Computed values

In the lab, PdSe2 (puckered pentagonal layered, Pbca) shows a work function of 4.88 eV (film, 20 layers, Kelvin probe force microscopy). We ran LDA on a (100) slab of pyrite PdSe2 (slab thickness = 12.4 Å) and found that its work function is 5.13 eV.